According to GGA-PBEsol, hexagonal lanthanum oxysulphide ((11-20)-plane biaxial strain: -1.2%) has a static dielectric constant of 16. At the GGA-PBE level, CdSc2O4 (Fd-3m) shows a static dielectric constant of 18. At the LDA level, AlGaP2 (P-4m2) (on the lattice of AlGaAs2) shows a static dielectric constant of 13. At the GGA-PBE level, w-boron nitride (P6_3mc, #186) shows a static dielectric constant of 7. In the lab, BN (cubic) shows a static permittivity of 7.1 (polycrystal, 298 K, hot-pressed compact of crystallites, infrared reflectivity oscillator analysis). At the GGA-PBE level, trigonal ScAlN2 (P3m1, #156) (in the InAlN2 lattice) shows a static dielectric constant of 12. According to GGA-PBEsol, trigonal Cu2InScO4 (P-3m1, #164) (remark: doubtful) has a static dielectric constant of 11. According to GGA-PBE, orthorhombic GeHfO4 (Cmmm, #65) has a static dielectric constant of 22. At the GGA-PBEsol level, monoclinic GeSi5N8 (Pm, #6) ((100) biaxial strain, ε∥ = -3.6%, ε⊥ = 0) shows a static dielectric constant of 9. According to GGA-PBEsol, wurtzite beryllium telluride ((0001)-plane biaxial strain: -1.5%) has a static dielectric constant of 8. At the GGA-PBE level, tetragonal CsNaHI (P4mm, #99) shows a static dielectric constant of 8. According to GGA-PBE, BaHCl (P4/nmm) has a static dielectric constant of 10. At the GGA-PBEsol level, monoclinic silicon(IV) oxide (C2/c, #15) shows a static dielectric constant of 4. When SiO2 (amorphous) is measured, the static permittivity is 3.9 (298 K). According to GGA-PBEsol, wurtzite boron monophosphide (P6_3mc, #186) (P = 2.5 GPa) has a static dielectric constant of 9. Experimentally, BP (F-43m) at ambient pressure has a static permittivity of 11. According to GGA-PBEsol, NaCO2 (P21/c) (+0.5% uniaxial strain along [010]) has a static dielectric constant of 6. At the GGA-PBEsol level, NaNO2 (Imm2) (+3% shear strain between [001] and [100]) shows a static dielectric constant of 5. In the lab, unstrained NaNO2 (Imm2) shows a static permittivity of 8. According to GGA-PBEsol, S (P3121) has a static dielectric constant of 6. As measured, S (Fddd) has a static permittivity of 4 (low frequency). According to GGA-PBEsol, monoclinic Be2Cd2SeTe3 (C2, #5) has a static dielectric constant of 11. According to GGA-PBEsol, tetragonal CaZn3O4 (I-42m, #121) has a static dielectric constant of 9. According to GGA-PBE, tetragonal K2CdSiSe4 (I-4, #82) has a static dielectric constant of 13. At the GGA-PBEsol level, Au4NBr (P-43m) (remark: doubtful) shows a static dielectric constant of 10. According to GGA-PBEsol, cubic CdZnIn4O8 (F-43m, #216) (remark: doubtful) has a static dielectric constant of 11. According to GGA-PBEsol, spinel MgRh2O4 (remark: doubtful) has a static dielectric constant of 11. At the GGA-PBEsol level, trigonal GaAl2N3 (P3m1, #156) ((11-20)-plane biaxial strain: +2%) shows a static dielectric constant of 9. At the r²SCAN level, trigonal GaAl5P3As3 (P3m1, #156) ((0001)-plane biaxial strain: +1%) shows a static dielectric constant of 10.